WGaCl6 [F-43m, No. 216] by r2SCAN -> V/N 28.1 Å³/atom
Fr2ZnCdAs2 [P-6m2], +0.5% biaxial strain in the (0001) plane by PBEsol -> V/N 33.3 Å³/atom
silicon diselenide [P63/mmc, No. 194] by LDA -> V/N 19.8 Å³/atom; vs expt.: SiSe2 (Ibam): volume = 28.25 Å³/atom (diffraction)
Na2SnI4 [Cmmm, No. 65] by LDA -> V/N 34.5 Å³/atom
HfTiVTa2C5 [Pm, No. 6], biaxial ε∥ = +2.4%, (001) plane by MACE-MPA-0 (machine-learned potential) -> V/N 11.2 Å³/atom
FeCo5Al4 [P4/mmm, No. 123], at 15 gigapascals by r2SCAN -> V/N 10.6 Å³/atom
CH2Br2 [C2/c, No. 15] by SevenNet-0+D3(BJ) (machine-learned potential) -> V/N 18.1 Å³/atom
CaCu [P63/mmc, No. 194] by HSE06 -> V/N 27.6 Å³/atom
lead metagermanate [Pmmn, No. 59] by r2SCAN+rVV10 -> V/N 14.0 Å³/atom; vs expt.: PbGeO3 (R-3): volume = 17.08 Å³/atom (293 K, diffraction)
Pt3Ag [Pmm2, No. 25] by r2SCAN -> V/N 15.7 Å³/atom; vs expt.: Pt3Ag (Pm-3m): volume = 14.83 Å³/atom (diffraction)
AuCu4In [Cmmm] by PBEsol -> V/N 13.8 Å³/atom
YbZnSbF [P4/nmm, No. 129] by PBEsol -> V/N 18.5 Å³/atom
inverse Heusler Mn2CoGe by SevenNet-0 (machine-learned potential) -> V/N 11.8 Å³/atom
CaLaCuSSe2 [Cmcm] by GAM -> V/N 25.4 Å³/atom
Y4PdAu2Zn [R-3m, No. 166] by PBEsol -> V/N 21.9 Å³/atom
ordered Hg0.8Zn0.2Te [R-3m, No. 166] by PBEsol -> V/N 26.3 Å³/atom
LaNi2C4 [I41/amd] by r2SCAN -> V/N 11.3 Å³/atom
MgZnHg2SeTe3 [Pm] by HSE06 -> V/N 31.5 Å³/atom
BaSr2CaS4 [Cmmm, No. 65] by HSE06 -> V/N 27.7 Å³/atom
Mg2Hg2ZnTe5 [I-4m2, No. 119], biaxial ε∥ = +2%, (001) plane by r2SCAN -> V/N 33.8 Å³/atom
Ta3W3Ti2 [Immm, No. 71], at 8 gigapascals by PBEsol -> V/N 15.9 Å³/atom
Si7Ge2Sn5 [R3m], -1.6% biaxial strain in the (10-10) plane by PBEsol -> V/N 24.8 Å³/atom
ordered Al0.25Ga0.75N [Pmm2, No. 25] by PET-OMat-S (machine-learned potential) -> V/N 11.5 Å³/atom
Ga2B2P3Sb [R3m, No. 160], biaxial ε∥ = +4.5%, (0001) plane by HSE06 -> V/N 18.8 Å³/atom
Cd3Hg2ZnTe6 [Cm, No. 8] by Stillinger-Weber (force field) -> V/N 32.9 Å³/atom
Zr10CrW [P-1, No. 2], biaxial ε∥ = -1.6%, (001) plane by r2SCAN -> V/N 21.2 Å³/atom
Ge4SiC [P3m1, No. 156], at 10 gigapascals by GAM -> V/N 17.6 Å³/atom
CaPdP [P63/mmc, No. 194] by vdW-DF-cx -> V/N 19.7 Å³/atom
Zn5CdGeO8 [Immm] by PBEsol+D3(BJ) -> V/N 10.5 Å³/atom
LaFe2AlO6 [P4/mmm, No. 123] by PBEsol (remark: doubtful) -> V/N 10.5 Å³/atom
NbWS4 [Cm, No. 8] by GFN1-xTB (tight binding) -> V/N 16.3 Å³/atom
KSbI4 [C2/m], +1.5% biaxial strain in the (100) plane by rev-vdW-DF2 -> V/N 43.3 Å³/atom